Computed values

Task: estimate the r²SCAN result for TiPt7BeSi (I4mm).
Answer: highest zone-centre line's slope with pressure 4.09 cm⁻¹ per GPa, highest zone-centre line's Grüneisen parameter 2.08, highest Raman-active line's slope with pressure 4.09 cm⁻¹ per GPa, least Grüneisen parameter of a zone-centre line above 50 cm⁻¹ 1.66, bulk modulus under hydrostatic pressure 234 GPa and highest vibration at Γ, without the longitudinal shift 458 cm⁻¹

Task: estimate the r2SCAN+rVV10 result for KTlIn2Se4 (I422).
Answer: shear modulus 17 GPa and Young's modulus 43 GPa

Q: What does r²SCAN give for the (110) surface of CsVN2 (Fd-3m)?
A: The surface energy is 1.22 J/m².

Q: What does r2SCAN+rVV10 give for ZrIBr (R-3m)?
A: The net moment is 0.00 μB per atom.

Task: estimate the phonons alone in r2SCAN, at 300 K result for Co5Si9P (I-4) (spin-orbit: if heavy).
Answer: phonon-limited resistivity at 300 K 10.27 μΩ cm and mean free path of electrons at 300 K in r2SCAN, with any correction for spin-orbit coupling 12.0 nm

Q: What does r²SCAN give for Y7O6F9 (P2/c) (nonmagnetic calculation)?
A: The energy of formation is -4.26 eV per atom.

Task: estimate the PBEsol result for Mo3Re4Al (Im-3m).
Answer: net moment 0.00 μB per atom

Task: estimate the HSE06 result for VS (P63/mmc) (remark: without scattering by spins).
Answer: lattice thermal conductivity along a at 300 K by the Boltzmann equation in HSE06 24.04 W/(m K), lattice thermal conductivity along b at 300 K by the Boltzmann equation in HSE06 24.04 W/(m K), lattice thermal conductivity along c at 300 K by the Boltzmann equation in HSE06 27.14 W/(m K), mean lattice thermal conductivity with one isotope of each element at 300 K by the Boltzmann equation in HSE06 25.21 W/(m K) and lattice thermal conductivity in its best direction at 300 K by the Boltzmann equation in HSE06 27.14 W/(m K)

Task: estimate the r2SCAN, with independent particles result for Mo2Re2N (R-3m).
Answer: film's extinction coefficient k at 365 nm 3.21 and film's refractive index n at 365 nm 4.10

Task: estimate the r²SCAN result for Y4AsSe3 (P4/mmm).
Answer: shear modulus 45 GPa and Young's modulus 114 GPa

Task: estimate the r²SCAN result for ScTiNbB6 (P-6m2).
Answer: net moment 0.00 μB per atom

Q: What does r²SCAN give for Ta4CN3 (P-6m2)?
A: The net moment is 0.00 μB per atom.

Task: estimate the r2SCAN+rVV10 result for CuPN2 (I-42d).
Answer: bulk modulus 227 GPa

Q: What does r2SCAN+rVV10 give for Be5Te4Se (R3m) (temperature: 300)?
A: The lattice thermal conductivity in its best direction at 300 K by the Boltzmann equation in r2SCAN is 52.73 W/(m K), the mean lattice thermal conductivity with one isotope of each element at 300 K by the Boltzmann equation in r2SCAN is 69.17 W/(m K), the share of the heat-carrying phonons' scattering that is by four-phonon collisions at 300 K by the Boltzmann equation in r2SCAN is 8.2 %, the free path beyond which half of the heat is carried at 300 K by the Boltzmann equation in r2SCAN is 135.7 nm, the lattice thermal conductivity along a at 300 K by the Boltzmann equation in r2SCAN is 52.73 W/(m K) and the lattice thermal conductivity along b at 300 K by the Boltzmann equation in r2SCAN is 52.73 W/(m K).

Task: estimate the r²SCAN result for Rb2TlCdGaSe4 (P2_12_12_1) (temperature: 300).
Answer: lattice thermal conductivity along c at 300 K by the Boltzmann equation in r2SCAN 0.19 W/(m K)

Task: estimate the PBEsol result for Mg2HfZr3N6 (C2/m).
Answer: energy of formation -1.65 eV per atom

Q: What does r²SCAN give for CdAl4P4S (R3m)?
A: The volume is 21.3 Å³ per atom.

Task: estimate the r²SCAN result for SrAgHfTaO6 (P2_1).
Answer: density 8.40 g/cm³, energy above competing phases 19 meV/atom and cohesive energy 6.58 eV/atom

Task: estimate the r²SCAN result for Ta3Ru2 (Cmmm).
Answer: energy of formation -0.34 eV per atom

Q: What does r²SCAN give for PdHg (P6_3/mmc)?
A: The volume is 18.2 Å³ per atom.
In experiments on PdHg (P4/mmm), the volume is 16.95 Å³/atom (diffraction).

Task: estimate the r2SCAN+D4 result for GaSiSe (R-3m).
Answer: density 4.21 g/cm³ and energy above competing phases 4 meV/atom

Task: estimate the r2SCAN+rVV10 result for MgCd3Te4 (Amm2).
Answer: bulk modulus 42 GPa

Q: What does HSE06 give for TiSb2O5 (P2_1/m) (remark: without LO-TO splitting)?
A: The top optical phonon is 940 cm⁻¹.

Task: estimate the r2SCAN+U, with independent particles result for NiPtO2 (R-3m).
Answer: film's extinction coefficient k at 365 nm 1.51 and film's refractive index n at 365 nm 2.34